| Compound | Space group | Case | Method | Remark | Result | experiment |
|---|---|---|---|---|---|---|
| Rb2AuCuSe2 (rubidium gold copper selenide) | C2/m, No. 12 | - | DFT-LDA | - | direction-averaged hole mass m_h (harmonic mean) 0.353 m_0 | - |
| half-Heusler YNiBi | F-43m, No. 216 | 8 GPa | WC | doubtful: the gap is so narrow that the bands may be inverted | direction-averaged hole mass m_h (harmonic mean) 0.227 m_0 | YNiBi (F-43m) at ambient pressure: hole mass 0.4 m_e (powder, 300 K, density-of-states mass from Seebeck and Hall data) |
| Au3VS3Se | R3m, No. 160 | - | LDA+U | - | direction-averaged hole mass m_h (harmonic mean) 0.515 m_0 | - |
| Ag4Ti2SeSTe4 | Cm | - | HISS+SOC | - | direction-averaged hole mass m_h (harmonic mean) 0.527 m_0 | - |
| In2SnSe5 (indium tin selenide) | P1, No. 1 | - | mBJ | - | direction-averaged hole mass m_h (harmonic mean) 0.802 m_0 | - |
| WSe3 (tungsten selenide) | Pbcm, No. 57 | - | HSE12 | - | direction-averaged hole mass m_h (harmonic mean) 0.844 m_0 | - |
| ordered Mg0.2Zn0.8Se0.2Te0.8 | Imm2, No. 44 | - | DFT-LDA | - | direction-averaged hole mass m_h (harmonic mean) 0.218 m_0 | - |
| Li2TiI6 (lithium titanium iodide) | R-3, No. 148 | - | DFT-LDA | - | direction-averaged hole mass m_h (harmonic mean) 0.394 m_0; Voigt–Reuss–Hill shear modulus 13.46 GPa; aggregate Young's modulus Y (VRH) 33.61 GPa; elastic stiffness constant C11 46.13 GPa; elastic stiffness constant C12 13.64 GPa | - |
| CuCdInS3 (copper cadmium indium sulfide) | Cm, No. 8 | - | DFT (r2SCAN) | doubtful: the gap is so narrow that the bands may be inverted | direction-averaged hole mass m_h (harmonic mean) 0.246 m_0 | - |
| MgGa2GeN4 | I-42m, No. 121 | - | DFT (r2SCAN) | - | direction-averaged hole mass m_h (harmonic mean) 0.559 m_0 | - |
| HfSn2S6 (hafnium tin sulfide) | R-3, No. 148 | - | vdW-DF3-opt2 | - | direction-averaged hole mass m_h (harmonic mean) 0.516 m_0 | - |
| CaH4Se2Br2 | C2/m | - | DFT (PBEsol) | - | direction-averaged hole mass m_h (harmonic mean) 0.943 m_0 | - |
| ordered Cs0.5Rb0.5Li2P | Pmm2, No. 25 | - | DFT (r2SCAN) | doubtful | direction-averaged hole mass m_h (harmonic mean) 0.560 m_0 | - |
| MgBeZn2Te4 (magnesium beryllium zinc telluride) | R3m, No. 160 | - | DFT (PBEsol) | - | direction-averaged hole mass m_h (harmonic mean) 0.285 m_0; Voigt–Reuss–Hill shear modulus 21.04 GPa; aggregate Young's modulus Y (VRH) 55.02 GPa; elastic stiffness constant C11 79.23 GPa; elastic stiffness constant C12 31.80 GPa | - |
| PdPbF6 (palladium lead fluoride) | R-3, No. 148 | - | DFT (PBEsol) | - | direction-averaged hole mass m_h (harmonic mean) 3.131 m_0; Voigt–Reuss–Hill shear modulus 10.08 GPa; aggregate Young's modulus Y (VRH) 21.87 GPa; elastic stiffness constant C11 18.76 GPa; elastic stiffness constant C12 -4.78 GPa | - |
| In3Al4As7 (indium aluminum arsenide) | R3m, No. 160 | - | DFT (r2SCAN) | - | direction-averaged hole mass m_h (harmonic mean) 0.194 m_0 | - |
| ordered BiClI1.5Br0.5 | P1, No. 1 | - | r2SCAN+rVV10 | - | direction-averaged hole mass m_h (harmonic mean) 0.961 m_0 | - |
| CuScAl4O8 (copper scandium aluminum oxide) | R3m, No. 160 | - | DFT (PBEsol) | doubtful | direction-averaged hole mass m_h (harmonic mean) 5.264 m_0 | - |
| Pb3ZrTi2O9 (lead zirconium titanium oxide) | P4mm, No. 99 | - | DFT (PBEsol) | doubtful: it relaxed to a cell whose proportions differ from the given one's by over 8% | direction-averaged hole mass m_h (harmonic mean) 0.500 m_0; Voigt–Reuss–Hill shear modulus 42.80 GPa; aggregate Young's modulus Y (VRH) 112.8 GPa; elastic stiffness constant C11 235.2 GPa; elastic stiffness constant C12 96.99 GPa | - |
| BaTiWO6 (barium titanium tungsten oxide) | P312, No. 149 | - | DFT (PBEsol) | - | direction-averaged hole mass m_h (harmonic mean) 1.048 m_0; Voigt–Reuss–Hill shear modulus 36.30 GPa; aggregate Young's modulus Y (VRH) 96.78 GPa; elastic stiffness constant C11 210.3 GPa; elastic stiffness constant C12 112.4 GPa | - |
| LuTaO4 (lutetium tantalum oxide) | I41/a, No. 88 | - | DFT (r2SCAN) | - | direction-averaged hole mass m_h (harmonic mean) 2.018 m_0; ΔE relative to C2/c 10.45 meV/atom | - |
| SrPbTi2O6 | Pmm2 | - | mBJ | doubtful | direction-averaged hole mass m_h (harmonic mean) 1.201 m_0 | - |
| ordered Rb0.5K0.5ZnP | P-3m1, No. 164 | - | vdW-DF3-opt2 | - | direction-averaged hole mass m_h (harmonic mean) 0.171 m_0 | - |
| K2NaSbS2Se2 | Fmm2, No. 42 | - | MN15-L | - | direction-averaged hole mass m_h (harmonic mean) 1.223 m_0 | - |
| Cs2K2ZnBiP | R3m, No. 160 | - | rSCAN | - | direction-averaged hole mass m_h (harmonic mean) 1.404 m_0 | - |
| ordered Ba1.5Sr0.5GeS4 | Pm, No. 6 | - | DFT (PBEsol) | - | direction-averaged hole mass m_h (harmonic mean) 0.558 m_0 | - |
| ordered Cd0.625Hg0.375S | P3m1, No. 156 | - | r2SCAN+D3(BJ)-ATM+SOC | - | direction-averaged hole mass m_h (harmonic mean) 0.398 m_0 | - |
| Na3TaSe4 (sodium tantalum selenide) | I-42m, No. 121 | - | WC | doubtful | direction-averaged hole mass m_h (harmonic mean) 3.395 m_0 | - |
| Au3N | Pm-3m | - | DFT-LDA | doubtful: the gap is so narrow that the bands may be inverted | direction-averaged hole mass m_h (harmonic mean) 0.126 m_0 | - |
| Zn3Se2Te | Imm2, No. 44 | - | DFT (PBEsol) | - | direction-averaged hole mass m_h (harmonic mean) 0.204 m_0; Voigt–Reuss–Hill shear modulus 27.06 GPa; aggregate Young's modulus Y (VRH) 70.46 GPa; isotropic Poisson ratio (VRH) 0.302; aggregate compressional wave velocity V_P 4.155 km s⁻¹ | - |
| Ag2TlBiI4Br2 | P1, No. 1 | - | r2SCAN+SOC | - | direction-averaged hole mass m_h (harmonic mean) 1.020 m_0 | - |
| ordered Sr0.5Ca0.5Se3 | P-4, No. 81 | - | DFT (PBEsol) | - | direction-averaged hole mass m_h (harmonic mean) 1.748 m_0; Voigt–Reuss–Hill shear modulus 26.00 GPa; aggregate Young's modulus Y (VRH) 65.04 GPa; elastic stiffness constant C11 73.75 GPa; elastic stiffness constant C12 43.26 GPa | - |